DFT results

According to DFT (r2SCAN), Ti4VC5 [I4/mmm] has a volume per atom of 10 Å³/atom. According to HSE06+D3, AlS (aluminium monosulfide) [P6_3/mmc] has a volume per atom of 21 Å³/atom. As measured, MnPd3 (I4/mmm) has a volume of 14.83 Å³/atom (diffraction). At the DFT (r2SCAN) level, D023 MnPd3 [I4/mmm] shows a volume per atom of 15 Å³/atom. At the DFT (r2SCAN) level, BaLa2O2 [I4/mmm] shows a volume per atom of 34 Å³/atom. Experiment gives Cu2TiTe3 (C2/m) a volume of 22.98 Å³/atom (diffraction). At the DFT (r2SCAN) level, Cu2TiTe3 [C2/m] shows a volume per atom of 24 Å³/atom. According to DFT (r2SCAN), Cu6ZnGe [P-6m2] has a volume per atom of 12 Å³/atom. According to r²SCAN+rVV10, La5Pb4 [Pnma] has a volume per atom of 34 Å³/atom. At the r²SCAN+rVV10 level, InSe (indium(II) selenide) [R-3m] shows a volume per atom of 30 Å³/atom. In experiments on Ni3Sn (P63/mmc), the volume is 12.89 Å³/atom (diffraction). According to DFT (r2SCAN), Ni3Sn [P63/mmc] has a volume per atom of 13 Å³/atom. As measured, NbSi2 (P6422) has a volume of 14.60 Å³/atom (diffraction). According to DFT (r2SCAN), C40 NbSi2 [P6422] has a volume per atom of 15 Å³/atom. According to r²SCAN+rVV10, AgBiOS [P4/nmm] has a volume per atom of 18 Å³/atom. According to r²SCAN+D4, HfOS [P213] has a volume per atom of 15 Å³/atom. As measured, CoPt3 (Pm-3m) has a volume of 14.06 Å³/atom (diffraction). At the r²SCAN+rVV10 level, L12 CoPt3 shows a volume per atom of 14 Å³/atom. At the r²SCAN+U level, CaMo2O4 [I4_1/amd] shows a volume per atom of 13 Å³/atom. At the r²SCAN+rVV10 level, Sc2SiSe [I41/amd] shows a volume per atom of 20 Å³/atom. At the DFT (r2SCAN) level, Rb2CdSnTe4 [I-42m] shows a volume per atom of 37 Å³/atom. At the r²SCAN+rVV10 level, Hg3In2Te6 [C2] shows a volume per atom of 35 Å³/atom. According to DFT (r2SCAN), TaSi31 [Cm] has a volume per atom of 20 Å³/atom. Measurements on CuNbO3 (C2/m) find a volume of 13.54 Å³/atom (diffraction). According to r²SCAN+U, CuNbO3 [C2/m] has a volume per atom of 14 Å³/atom. At the DFT (r2SCAN) level, ScTaN2 [R-3m] shows a volume per atom of 11 Å³/atom. According to r²SCAN+rVV10, Al2CS [I-42d] has a volume per atom of 15 Å³/atom. At the DFT (r2SCAN) level, Ba16BiAl31O64 [P1] shows a volume per atom of 15 Å³/atom. At the r²SCANh level, Ag4Ga3Ru(SO4)8 [C2/m] shows a volume per atom of 12 Å³/atom. According to DFT (r2SCAN), GdYPt [Pnma] has a volume per atom of 25 Å³/atom.